rhombohedral FeNi (space group R-3m), (10-10) facet, 5.7 Å thin film by r²SCAN => net magnetic moment 1.86 μB/atom
Sn3GeO4, sheet by GGA-PBEsol (remark: doubtful) => electron affinity 3.12 eV
cubic aluminum nitride (AlN) (space group F-43m), (110) facet, 4.6 Å thin film by HSE06 => ionization energy 5.83 eV; vs experimental value: AlN (P63mc): ionisation energy = 9.5 eV (air-exposed epitaxial film, unchanged after sputter and anneal, synchrotron ARUPS)
trigonal Al3CuPt (space group P3m1), (11-20) facet, 8.5 Å thin film by PET-OMAD-S (machine-learned potential) => surface energy 1.30 J/m2
tetragonal As2In3Sb (space group I-4m2) by GGA-PBEsol => lattice constant a 4.413 Å, lattice constant c 18.54 Å, density 5.669 g/cm³, mean distance to the nearest neighbour 2.674 Å, shortest distance between two atoms 2.652 Å
cubic Hg4SeTe3 (space group P-43m), point defect Zn_Hg, 1 in every 16 substituted by PBE0 => calculated widest gap near the Fermi level 0.958 eV, calculated gap between filled and empty levels 0.958 eV
trigonal As5Ga4In2Sb (space group P3m1), neutral point defect Va_In (next to 4 As), 36-atom host supercell, chemical potentials taken from the elemental phases by MS2 (remark: doubtful: it includes the strain energy of another functional's geometry) => formation energy 2.57 eV
monoclinic GeNi2Si (space group P21), (100) facet, 14.0 Å thin film by GGA-PBE => surface energy 0.55 J/m2
monoclinic MgMnS2 (space group Cm), (010) facet, 7.3 Å thin film by GGA-PBE (remark: not the ground state) => electron affinity 4.46 eV
orthorhombic GeO4Si (space group C2221) by LDA (remark: doubtful: it includes the strain energy of another functional's geometry) => formation energy -2.36 eV/atom
hexagonal indium monosulfide (InS) (space group P63/mmc), 2D slab, 3L by PBE+D3(BJ) => ionization energy 5.98 eV
monoclinic GeN2OSi (space group P21), neutral point defect Va_Si, supercell of 30 atoms by LDA => calculated widest gap near the Fermi level 3.053 eV, calculated gap between filled and empty levels 0.033 eV
tetragonal germanium oxide, point defect Fe_Ge, x_Fe = 25% by GGA-PBEsol => calculated gap between filled and empty levels 0.000 eV
In2AlAs3 (space group P3m1), (11-20) surface, 4.3 Å film by HSEsol => calculated smallest direct gap 2.424 eV
tetragonal As2Cu4P2Ti (space group P4/mmm), neutral point defect As_Ti, supercell of 36 atoms by GGA-PBEsol => mean outward shift of the defect site's first shell of neighbours 0.056 Å, largest shift of a host atom 0.091 Å
hexagonal graphite (carbon), 2D slab, 3L by LDA (remark: doubtful) => work function 4.54 eV; vs experimental value: C (graphene monolayer, P63/mmc): work function = 4.4 eV (monolayer, UPS)
dreyerite (bismuth orthovanadate) by r²SCAN => lattice constant a 7.309 Å, lattice constant c 6.454 Å, density 6.240 g/cm³, mean distance to the nearest neighbour 1.829 Å, shortest distance between two atoms 1.718 Å; vs experimental value: a = 7.3, c = 6.457 Å (powder), density = 6.25 g/cm³ (dreyerite, X-ray)
CSi5 (space group C2/m) by GGA-PBEsol => density 2.570 g/cm³, mean distance to the nearest neighbour 2.078 Å, lattice constant a 18.70 Å, lattice constant b 3.558 Å, lattice constant c 6.284 Å, β of the conventional cell 109.5 °
hexagonal dihafnium sulfide (Hf2S) (space group P63/mmc), neutral point defect N_i, supercell size: 24 atoms, chemical potential limit: Hf-rich by PET-OMAD-S (machine-learned potential) => formation energy -3.95 eV
EuO (space group Fm-3m), neutral Eu vacancy, 32-atom cell by GGA-PBEsol => mean outward shift of the defect site's first shell of neighbours 0.147 Å, largest shift of a host atom 0.147 Å
cubic Al2Pd (space group Fm-3m) by LDA (remark: doubtful: it includes the strain energy of another functional's geometry) => formation energy -0.64 eV/atom
rhombohedral CaCdO6Sn2 (space group R3) by GGA-PBEsol => volume 13.2 Å³/atom
InGaTe2 (space group R-3m), (11-20) surface, 4.2 Å film by GGA-PBEsol => ionization energy 5.20 eV
monoclinic As5Ga3In2 (space group C2) by PET-OMat-S (machine-learned potential) => volume 26.0 Å³/atom
monoclinic AgCCd2Cl (space group Pm), point defect Hg_Ag, 1 in every 6 substituted by vdW-DF2 => calculated widest gap near the Fermi level 0.721 eV, calculated gap between filled and empty levels 0.000 eV
tetragonal LaNbO8Si2 (space group I-4m2), (100) facet, 10.3 Å thin film by GGA-PBEsol => surface energy 0.44 J/m2
rhombohedral cadmium(II) chloride (CdCl2) (space group R-3m), 2D slab, 3L by rev-vdW-DF2 => mean electron effective mass 0.38 m_e
monoclinic AgCu2Sn (space group P21/m) by r²SCAN => lattice constant a 4.890 Å, lattice constant b 4.410 Å, lattice constant c 5.820 Å
rhombohedral tetratantalum hafnium pentacarbide (HfTa4C5) (space group R-3m), point defect N_C (site 1 of 3), 1 in every 20 substituted by GGA-PBE => density of states within about 0.4 eV of the Fermi level 0.279 states/eV per atom
A-type lanthanum(III) oxide, (0001) facet, 6.0 Å thin film by WC => electron affinity 1.33 eV; vs experimental value: La2O3 (P-3m1): electron affinity = 1.9 eV
rhombohedral AlGa3InP5 (space group R3m) by r²SCAN => lattice constant a 3.919 Å, lattice constant c 48.15 Å, density 3.935 g/cm³, mean distance to the nearest neighbour 2.375 Å, shortest distance between two atoms 2.346 Å
Al2GaBAs4 (space group P-42m) by PET-MAD-S 1.6 (machine-learned potential) => longitudinal speed of sound in a polycrystal 5.803 km/s, transverse speed of sound in a polycrystal 3.469 km/s, elastic Debye temperature 418.8 K